Computed values

With vdW-DF2, we obtain for Hf2ZrSe3Te3 [Cm, No. 8] (+2% uniaxial strain along [010]) a computed E_gap of 0.00 eV. With HSE06@PBE, we obtain for alpha-magnesium dichloride (+2.4% biaxial strain in the (0001) plane) a computed E_gap of 6.61 eV. Measurements on unstrained MgCl2 (R-3m) find a band gap of 9.2 eV. Calculations on NbPtAl2 [I-4m2, No. 119] (on the lattice of NbNiAl2) with PBEsol yield a computed E_gap of 0.00 eV. With PBE+D2, we obtain for titanium(IV) sulfide [P-3m1, No. 164] (+2.4% biaxial strain in the (0001) plane) (remark: doubtful: so small a gap may close between the k-points) a computed E_gap of 0.09 eV. In experiments on unstrained TiS2 (P-3m1), the band gap is 0.2 eV (approximate, degenerate semiconductor). With PBE+D3(BJ), we obtain for B4AsSb3 [Amm2, No. 38] a computed E_gap of 0.76 eV. With HSE06@PBE, we obtain for AlGaAs2 [P-4m2, No. 115] (on the lattice of AlGaP2) a computed E_gap of 1.92 eV. With PBEsol, we obtain for KCu3O2 [R-3m, No. 166] a computed E_gap of 1.28 eV. With PBEsol, we obtain for rock-salt sodium fluoride (at 3 GPa) a computed E_gap of 6.64 eV. As measured, NaF (Fm-3m) at ambient pressure has a band gap of 11.5 eV. Calculations on MgZnO2 [Pmn21] (+2% uniaxial strain along [010]) with HSE06@PBE yield a computed E_gap of 3.41 eV. In the lab, Mg0.5Zn0.5O (alloy) shows a band gap of 4.5 eV (film, metastable solid solution). With GW (G₀W₀@PBE), we obtain for Se5S [P1, No. 1] (+2% uniaxial strain along [001]) a computed E_gap of 1.77 eV. With GW (G₀W₀@PBE), we obtain for RbYS2 [R-3m, No. 166] (+2% biaxial strain in the (11-20) plane, other dimensions held) a computed E_gap of 3.89 eV. Experiment gives RbYS2 (R-3m) a band gap of 4.04 eV (doped, band edge in photoluminescence excitation). With PBE, we obtain for a 2D sheet of Sn4N4Cl3Br (on the lattice of Ti4N4Cl3Br) a computed E_gap of 1.51 eV. With r²SCAN+D3(BJ), we obtain for spinel Y2CdS4 [Fd-3m, No. 227] (+1% biaxial strain in the (001) plane, other dimensions held) a computed E_gap of 1.58 eV. Calculations on HfW2MoO8 [P2/m, No. 10] with AM05 yield a computed E_gap of 0.00 eV. Calculations on Sn2Ge2SeSTe2 [Pm, No. 6] (+3% biaxial strain in the (001) plane, other dimensions held) with HSEsol yield a computed E_gap of 1.06 eV. Calculations on lead zirconium oxide [I4/mcm, No. 140] with HSE06 yield a computed E_gap of 3.17 eV. With LAK, we obtain for a sheet of BiPTa2O4S4 a computed E_gap of 2.84 eV. Calculations on GaAl2N3 [P3m1, No. 156] (-0.75% biaxial strain in the (10-10) plane) with HSE06@PBE yield a computed E_gap of 4.31 eV. As measured, GaAl2N3 (alloy, P63mc) has a band gap of 4.87 eV (film, optical transmittance and reflectance). With rSCAN, we obtain for ZrNb3O8 [Pm, No. 6] (on the lattice of ZrTi3O8) a computed E_gap of 0.00 eV. With r2SCAN, we obtain for V2GeO4F2 [Pnma] (+1% biaxial strain in the (100) plane) a computed E_gap of 0.63 eV. With PBE0, we obtain for Sn3Si5 [Amm2, No. 38] a computed E_gap of 1.08 eV. With PBEsol, we obtain for palladium monoselenide [P63/mmc, No. 194] (+2% uniaxial strain along [0001], other dimensions held) a computed E_gap of 0.00 eV. Experiment gives PdSe (B34, P42/m) a band gap of 0.2 eV (polycrystal, thermal gap, n-type). Calculations on Ag2PbGeS4 [C2/m] (on the lattice of Na2PbGeS4) with PBE yield a computed E_gap of 0.00 eV. When unstrained Ag2PbGeS4 (orthorhombic, Ama2) is measured, the band gap is 1.68 eV. With GW (G₀W₀@PBE), we obtain for Al4Se3S [P3m1, No. 156] a computed E_gap of 2.12 eV.